Calculated properties

Compound  Symmetry  System  Theory  Remark  Result  measured
Co₈Ti₃ZrSc₄  Pm3̄m, #221  -  r2SCAN  doubtful  near-Fermi-level density of states (DOS, window half-width ≈ 0.4 eV) 0.396 states/eV per atom; spin polarisation of the electronic states near the Fermi level 54.58 %; Voigt–Reuss–Hill shear modulus 78.61 GPa; E_VRH 195.0 GPa; largest normal-mode wavenumber at the simulation cell's Brillouin-zone center 320.3 cm-1; largest atomic spin magnetic moment 1.281 μB  -
AgW₃  Pm3̄m, #221  -  v2-sregTM  -  near-Fermi-level density of states (DOS, window half-width ≈ 0.4 eV) 0.579 states/eV per atom  -
NaLa2NbO6  R3  Pb substituting for La (site 2 of 2), 1 in 6  PBEsol  -  net spin magnetisation per cell 1 μB; largest atomic spin magnetic moment 0.135 μB  -
hexagonal InGaO3  P63/mmc  -  SevenNet-0 (machine-learned potential)  -  formation enthalpy -1.76 eV per atom  -
Cu₂RhTa  I4̄m2, #119  neutral Ta monovacancy (VTa), 36-site supercell  r2SCAN  -  near-Fermi-level density of states (DOS, window half-width ≈ 0.4 eV) 0.400 states/eV per atom  -
Sn₆Cu₃Au₂Co  P3m1, #156  neutral Cu monovacancy (VCu) (next to 1 Au, 1 Cu and 6 Sn), 36-site supercell, all Δμ = 0 relative to the elemental phases  r2SCAN  -  ΔEf 0.37 eV  -
GaPd₆Sr₂  C2/m, #12  -  PET-OMAD-S (machine-learned potential)  -  K0 100 GPa  -
CoZrSi(100)  Pnma, #62  12.8 Å thin film  vdW-DF-cx  -  theoretical band gap 0.00 eV  -
FePd4CoPt3  Cm  -  PBEsol  -  near-Fermi-level density of states (DOS, window half-width ≈ 0.4 eV) 1.103 states/eV per atom; spin polarisation of the electronic states near the Fermi level -32.57 %; largest atomic spin magnetic moment 3.189 μB; FePd₄Pt₄–FePd₄Co₄ mixing energy (C2/m endmembers as reference) 0.598 meV per atom  -
AlCoY₂(110)  P4/mmm, #123  7.2 Å thin film  PBEsol  -  surface energy σ 1.36 J/m^2  -
hexagonal palladium monotelluride(101̄0)  -  3.6 Å thin film  HSE06  -  theoretical band gap 0.00 eV  bulk PdTe (P63/mmc): band gap = 0 eV (a metal, no gap)
HfIr2In  I4/mmm  neutral Hf vacancy, 32-atom cell  HSE06  -  near-Fermi-level density of states (DOS, window half-width ≈ 0.4 eV) 0.269 states/eV per atom  -
Li₂RbF₃  Immm, #71  -  r2SCAN  -  formation enthalpy -3.06 eV per atom  -
Al₂GaIn₂BAs₆  Cm, #8  -  HSE06  -  Ga₃Al₂BAs₆–In₃Al₂BAs₆ mixing energy (Cm endmembers as reference) -12.77 meV per atom  -
AlGa₂B₅N₈  Pm, #6  neutral B monovacancy (VB) (site 2 of 5), 32-site supercell  r2SCAN  -  mean radial shift ⟨Δr⟩ of the defect's first neighbours (negative if inward) 0.250 Å; max. displacement of host atoms 0.353 Å  -
GaInAg₂Sr  Imm2, #44  neutral Ga self-interstitial (Gaᵢ), 25-site supercell  WC  -  near-Fermi-level density of states (DOS, window half-width ≈ 0.4 eV) 0.406 states/eV per atom  -
FePdNi3  P-1  -  PET-OMat-S (machine-learned potential)  -  formation enthalpy -0.03 eV per atom  -
Bi₂SrBaLi₂(112̄0)  P3̄m1, #164  7.4 Å thin film  r2SCAN  -  ionization potential 3.60 eV  -
tantalum disilicide  P3₁12, #151  Fe at the Si position (FeSi), 1/18 substitution  LDA  -  near-Fermi-level density of states (DOS, window half-width ≈ 0.4 eV) 0.359 states/eV per atom; spin polarisation of the electronic states near the Fermi level -13.78 %; net spin magnetisation per cell 2.648 μB; largest atomic spin magnetic moment 2.324 μB  -
Rb2AgCrCl6  R-3  S substituting for Cl, 1 in 18  PBEsol+DMFT  -  largest long-lived d-shell local moment in the paramagnetic state 3.127 μB; maximum instantaneous local moment of a d shell 3.288 μB  -
NbZr₅HfN₇  R3m, #160  neutral Hf-on-Zr antisite defect (HfZr) (site 1 of 5), 42-site supercell, all Δμ = 0 relative to the elemental phases  HSE06  doubtful: it includes the strain energy of another functional's geometry  ΔEf 0.15 eV  -
NiMoTiHf(110)  F4̄3m, #216  4.4 Å thin film  mBEEF  -  work function φ 4.04 eV  -
CrAl  Pnma  neutral Cr vacancy (next to 8 Al and 6 Cr), 32-atom cell, Al-rich  LDA  doubtful: it includes the strain energy of another functional's geometry  ΔEf 0.74 eV  -
Ta3V2Si  Cmmm  -  PET-OMat-S (machine-learned potential)  -  Voigt–Reuss–Hill shear modulus 46.10 GPa; E_VRH 127.6 GPa; largest normal-mode wavenumber at the simulation cell's Brillouin-zone center 312.9 cm-1; V₅Si–Ta₅Si mixing energy (Cmmm endmembers as reference) 29.16 meV per atom; ν_VRH 0.384; polycrystalline longitudinal sound velocity 4.555 km s⁻¹  -
MnPt  P4/mmm, #123  -  PBEsol  doubtful: the run may have ended in a false, metastable or unconverged electronic or spin state  near-Fermi-level density of states (DOS, window half-width ≈ 0.4 eV) 0.654 states/eV per atom; largest atomic spin magnetic moment 3.494 μB  ordered moment = 4.3 μB (for Mn, neutron diffraction)
ScAgGe  P-6m2  -  r2SCAN  -  theoretical band gap 0.00 eV  -
CoCrP(010)  Pnma, #62  5.2 Å thin film  PBEsol  -  mean nearest-neighbour distance 2.214 Å; film thickness measured between the outermost atomic centers 3.603 Å; shortest interatomic distance 2.117 Å  -
LaNa₂KI₆  R3, #146  -  LDA  -  cell volume per atom 39.2 A^3/atom  -
SnPd(110)  Pnma, #62  9.9 Å thin film  HSE06  doubtful: it includes the strain energy of another functional's geometry  surface energy σ 1.16 J/m^2  -
In₈N₃As₅  Pmm2, #25  neutral In monovacancy (VIn) (site 5 of 5), 32-site supercell, all Δμ = 0 relative to the elemental phases  vdW-DF-cx  doubtful: it includes the strain energy of another functional's geometry  ΔEf 2.27 eV  -
Co₃Fe₅B₄  Cm, #8  Mn at the Fe position (MnFe) (site 4 of 5), 1/15 substitution  r²SCAN+rVV10  doubtful: it includes the strain energy of another functional's geometry  substitutional energy -0.05 eV  -
Ga₃In₂BAs₆  Pmm2, #25  -  r2SCAN  -  theoretical widest gap in the density of states around EF 0.342 eV; theoretical HOMO-LUMO gap 0.342 eV  -